DFT results

DFT (r2SCAN) predicts that Pd2B (space group Pnnm) ((100) biaxial strain, ε = -1.2%) has a cell volume per atom of 13 Å³/atom. As measured, unstrained Pd2B (Pnnm) has a volume of 12.47 Å³/atom (diffraction).

DFT-PBEsol predicts that YZr2N3 (space group I4/mmm) (-1% biaxial strain in the (001) plane) has a calculated energy gap of 0.0 eV.

DFT (LDA) gives bct Si (space group I4/mmm) a calculated energy gap of 0.2 eV. In experiments on Si (phase not stated), the band gap is 1.12 eV (near room temperature).

MACE-MPA-0 (machine-learned potential) predicts that La3GaO (space group P4/mmm) (remark: doubtful: it relaxed to a cell whose proportions differ from the given one's by over 8%) has a cell volume per atom of 24 Å³/atom.

LC-ωPBE gives CaCdH2O2F2 (space group Pm) a calculated energy gap of 10.7 eV.

HISS predicts that ZrRuFeSi (space group Imm2) has a calculated energy gap of 2.1 eV.

DFT (LDA) gives TaAgPtPd (space group I-4m2) (lattice parameters set to TaRhPtPd values) a density of states within about 0.2 eV of the Fermi energy of 0.878 states/eV per atom and an average Fermi velocity of 2.491 10⁵ m/s.

DFT (r2SCAN) gives CsPb2F5 (space group I4/mmm) (-1.6% uniaxial strain along [100]) a cell volume per atom of 19 Å³/atom.

B3LYP+SOC gives CdIn2GeSbAs3 (space group Cm) (uniaxial [010] strain of -0.75%) a calculated smallest direct gap of 0.427 eV, an E_strain of 0.312 meV atom⁻¹ and a uniaxial stress (tension positive) of -0.541 GPa.

r2SCAN-L gives Mg2Cd4S3Se3 (space group P3m1) (pressurized to 3 GPa) a cell volume per atom of 25 Å³/atom.

PET-OMAD-S (machine-learned potential) predicts that Mg4Cd2TeSe5 (space group P1) has a S-wave velocity of the polycrystalline material of 1.744 km s⁻¹ and a θ_D from the mean sound velocity of 193.2 K.

MACE-MPA-0 (machine-learned potential) gives TaVCu6Zn4 (space group I4/mmm) (pressurized to 15 GPa) a cell volume per atom of 12 Å³/atom.

hybrid DFT (HSE06) predicts that Ni5SiAs (space group P4/mmm) (+0.5% uniaxial strain along [001]) has a softest optical mode frequency at q = 0 (negative if unstable) of 141.9 cm-1.

DFT-PBEsol gives CdHgZn2Se4 (space group P-42m) a calculated energy gap of 0.3 eV.

HSE06+D3(BJ) predicts that La2OS2 (space group P4/nmm) has a calculated energy gap of 0.8 eV.

SevenNet-0 (machine-learned potential) predicts that TaNbGeSi3 (space group P4mm) has an ω_max(Γ) of the simulation cell of 256.1 cm-1.

optB88-vdW predicts that Ca2CoPt3 (space group C2/m) (remark: doubtful: it includes the strain energy of another functional's geometry) has an E_form of -0.8 eV/atom.

DFT-PBEsol predicts that Ti2Pt2PbSi (space group R3m) has a cell volume per atom of 19 Å³/atom.

MACE-MPA-0+D3(BJ) (machine-learned potential) predicts that MgGa4O7 (space group C2/c) (pressurized to 1.5 GPa) has a cell volume per atom of 12 Å³/atom.

DFT-PBEsol predicts that Cs2PdH4 (space group P42/mnm) has an ε(0) of 6.

hybrid DFT (HSE06) predicts that CaIn2O4 (space group Fd-3m) ((001) biaxial strain, ε_∥ = -3.6%, ε_⊥ = 0) has a softest optical mode frequency at q = 0 (negative if unstable) of 85.12 cm-1.

DFT (r2SCAN) predicts that Ca2CrMoO8 (space group I-4m2) has a S-wave velocity of the polycrystalline material of 2.982 km s⁻¹ and a θ_D from the mean sound velocity of 409.5 K.

DFT (r2SCAN) predicts that PdNi2AgIn2 (space group Cmmm) has a softest optical mode frequency at q = 0 (negative if unstable) of 34.25 cm-1.

DFT (r2SCAN) gives NbRh (space group P2/m) (at 6 GPa) a density of states within about 0.2 eV of the Fermi energy of 0.936 states/eV per atom.

PET-MAD-S 1.6 (machine-learned potential) predicts that SnHgS2 (space group R3m) has a softest optical mode frequency at q = 0 (negative if unstable) of 19.69 cm-1.

PET-OMat-S (machine-learned potential) predicts that CsRb2KH4 (space group Cmmm) has a Hill shear modulus of 8.20 GPa, a Hill-averaged Young's modulus of 19.83 GPa, an ω_max(Γ) of the simulation cell of 700.2 cm-1, a ΔE_mix vs. Cmmm Rb3KH4 and Cmmm Cs3KH4 of 0.599 meV atom⁻¹, a Voigt-Reuss-Hill Poisson ratio ν_VRH of 0.208 and a longitudinal wave velocity of the polycrystalline aggregate of 2.931 km s⁻¹.

hybrid DFT (HSE06) predicts that Na2LiI3Br6 (space group C2/m) has an E_form of -0.9 eV/atom.

DFT (r2SCAN) gives Pd9Mg2Cd (space group P-3m1) an E_form of -0.4 eV/atom.

r2SCAN+SOC predicts that AuCuIn4 (space group P4/mmm) has an E_form of -0.2 eV/atom.

DFT (LDA) gives MoP (space group P-6m2) (shear strain of +4.5% between the [0001] and [11-20] directions) a density of states within about 0.2 eV of the Fermi energy of 0.380 states/eV per atom, an average Fermi velocity of 6.323 10⁵ m/s, a direction-averaged Drude plasma frequency of 5.581 eV, a ρ × λ (directional average) of 11.07 10⁻¹⁶ Ω m², an E_strain of 16.27 meV atom⁻¹ and a shearing stress of 8.312 GPa.

M05-2X gives ScGaN2 (space group R-3m) (pressurized to 5 GPa) a calculated smallest direct gap of 7.386 eV.

MS-B86bl predicts that Mg6AgGa2 (space group P-62m) has an E_form of -0.2 eV/atom.